crystal & space group & case & theory & remark & result & measured \\
\hline
TiTaCN & Cm, No. 8 & - & PET-MAD-S 1.6 (machine-learned potential) & - & lowest optical-branch frequency at the BZ center (negative for an imaginary mode) 100.5 cm^-1 & - \\
GaAlAsSb & P3m1, No. 156 & - & PET-MAD-S 1.6 (machine-learned potential) & - & lowest optical-branch frequency at the BZ center (negative for an imaginary mode) 56.96 cm^-1 & - \\
LiInOTe & Pmm2, No. 25 & -2.25% biaxial strain parallel to (001) & r2SCAN & doubtful: it relaxed to a cell whose proportions differ from the given one's by over 8% & lowest optical-branch frequency at the BZ center (negative for an imaginary mode) 59.87 cm^-1 & - \\
BeF2 (beryllium fluoride) & Fm-3m, No. 225 & - & PBEsol & - & lowest optical-branch frequency at the BZ center (negative for an imaginary mode) -315.1 cm^-1; ε∞ (isotropic average) 2.555; polarization-averaged long-wavelength refractive index 1.599; signed birefringence (nε − nω) 0.000 & BeF2 (phase not stated): refractive index 1.33 (at 590 nm) \\
ScInGaN3 & P3m1, No. 156 & +0.75% [1-100] uniaxial strain & PBE & - & lowest optical-branch frequency at the BZ center (negative for an imaginary mode) 87.86 cm^-1 & - \\
tetragonal PbTiO3 & P4mm & - & PET-OMat-S+D3(BJ) (machine-learned potential) & - & lowest optical-branch frequency at the BZ center (negative for an imaginary mode) 94.53 cm^-1 & - \\
ordered Sc0.25Al0.75N & Pm-3m, No. 221 & +3% [110] uniaxial strain & LDA & - & lowest optical-branch frequency at the BZ center (negative for an imaginary mode) 219.1 cm^-1 & - \\
GeSe2 (germanium diselenide) & - & freestanding sheet, ε_biax = +3.2% in plane & PBEsol & - & lowest optical-branch frequency at the BZ center (negative for an imaginary mode) 91.16 cm^-1 & - \\
YGaN2 & P3m1 & - & MACE-MPA-0 (machine-learned potential) & - & lowest optical-branch frequency at the BZ center (negative for an imaginary mode) 122.3 cm^-1 & - \\
A-type Lu2O3 & P-3m1 & on the lattice of Y2O3 & PBEsol & - & lowest optical-branch frequency at the BZ center (negative for an imaginary mode) 94.56 cm^-1; ε∞ (isotropic average) 4.359 & unstrained Lu2O3 (Ia-3): electronic permittivity 4 \\
delafossite CuInO2 & R-3m & +1% biaxial strain in the (10-10) plane & r2SCAN & - & lowest optical-branch frequency at the BZ center (negative for an imaginary mode) 120.3 cm^-1 & - \\
MnRhB2P2 & Pm & - & PET-OMat-S (machine-learned potential) & - & lowest optical-branch frequency at the BZ center (negative for an imaginary mode) 157.4 cm^-1 & - \\
Sr3PbF8 & Pm-3m, No. 221 & - & SevenNet-0 (machine-learned potential) & - & lowest optical-branch frequency at the BZ center (negative for an imaginary mode) 79.65 cm^-1 & - \\
RbCdF3 (rubidium cadmium trifluoride) & Pm-3m, No. 221 & - & PBE & - & lowest optical-branch frequency at the BZ center (negative for an imaginary mode) 56.44 cm^-1; ε∞ (isotropic average) 2.388 & - \\
TiCoPtRu & Pmmm, No. 47 & - & PBE & - & lowest optical-branch frequency at the BZ center (negative for an imaginary mode) 129.0 cm^-1 & - \\
ordered Ge0.25Si0.75 & R3m, No. 160 & +3% biaxial strain parallel to (0001) & PBEsol & - & lowest optical-branch frequency at the BZ center (negative for an imaginary mode) 89.90 cm^-1 & - \\
AgNO2 (silver nitrite) & Imm2, No. 44 & uniaxial ε_[100] = +2.4%, ε⊥ = 0 & rVV10 & - & lowest optical-branch frequency at the BZ center (negative for an imaginary mode) 52.34 cm^-1 & - \\
Co2Al13Pb & Amm2, No. 38 & - & PET-OMat-S (machine-learned potential) & - & lowest optical-branch frequency at the BZ center (negative for an imaginary mode) -48.42 cm^-1 & - \\
V3WC4 & Pm-3m & - & MACE-MPA-0 (machine-learned potential) & - & lowest optical-branch frequency at the BZ center (negative for an imaginary mode) 148.7 cm^-1 & - \\
CuNiTe2 & R-3m & - & PET-OMat-S (machine-learned potential) & - & lowest optical-branch frequency at the BZ center (negative for an imaginary mode) 67.78 cm^-1 & - \\
Ge3Sn & P3m1 & - & MACE-MPA-0 (machine-learned potential) & - & lowest optical-branch frequency at the BZ center (negative for an imaginary mode) 42.10 cm^-1 & - \\
ZrSiC2 & R3m, No. 160 & lattice fixed to that of TiSiC2 & PBEsol & - & lowest optical-branch frequency at the BZ center (negative for an imaginary mode) 90.60 cm^-1 & - \\
ordered ZnSe0.5Te0.5 & P3m1, No. 156 & (0001)-plane biaxial strain: +3%, cell clamped out of plane & PBEsol & - & lowest optical-branch frequency at the BZ center (negative for an imaginary mode) 46.72 cm^-1 & - \\
MgGeN2 (magnesium germanium nitride) & R3m, No. 160 & +0.75% biaxial strain parallel to (0001) & r2SCAN & - & lowest optical-branch frequency at the BZ center (negative for an imaginary mode) 157.7 cm^-1 & - \\
GaInN2 & R-3m & on the lattice of ScInN2 & PET-OMat-S (machine-learned potential) & - & lowest optical-branch frequency at the BZ center (negative for an imaginary mode) -61.45 cm^-1 & - \\
γ-gallium(II) selenide & - & +1% biaxial strain parallel to (0001) & PET-MAD-S 1.6+D3(BJ) (machine-learned potential) & - & lowest optical-branch frequency at the BZ center (negative for an imaginary mode) 57.02 cm^-1 & - \\
rock-salt silver(I) bromide & - & -0.5% biaxial strain parallel to (111) & PBEsol & - & lowest optical-branch frequency at the BZ center (negative for an imaginary mode) 87.16 cm^-1 & - \\
antifluorite dipotassium sulfide & - & - & PET-OMat-S (machine-learned potential) & - & lowest optical-branch frequency at the BZ center (negative for an imaginary mode) 120.7 cm^-1 & - \\
ordered AlP0.5As0.5 & R3m, No. 160 & - & PBEsol & - & lowest optical-branch frequency at the BZ center (negative for an imaginary mode) 85.15 cm^-1; ε∞ (isotropic average) 8.905; polarization-averaged long-wavelength refractive index 2.984; signed birefringence (nε − nω) -0.002 & - \\
NaNbSe2 & P6_3/mmc, No. 194 & (0001)-plane biaxial strain: +2.4%, cell clamped out of plane & PBEsol & - & lowest optical-branch frequency at the BZ center (negative for an imaginary mode) 36.21 cm^-1 & - \\
ordered AlAs0.5Sb0.5 & R3m, No. 160 & (11-20)-plane biaxial strain: +2%, cell clamped out of plane & PBE & - & lowest optical-branch frequency at the BZ center (negative for an imaginary mode) 63.09 cm^-1 & - \\
rhombohedral barium titanium oxide & - & - & RPBE & - & lowest optical-branch frequency at the BZ center (negative for an imaginary mode) 136.6 cm^-1; ε∞ (isotropic average) 5.166; polarization-averaged long-wavelength refractive index 2.273; signed birefringence (nε − nω) -0.178 & BaTiO3 (tetragonal perovskite, P4mm): electronic permittivity 5.3 (single crystal, ellipsometry); BaTiO3 (tetragonal, P4mm): refractive index 2.3 (mean index), size of the birefringence 0.055 (single crystal, at 589 nm, 298 K) \\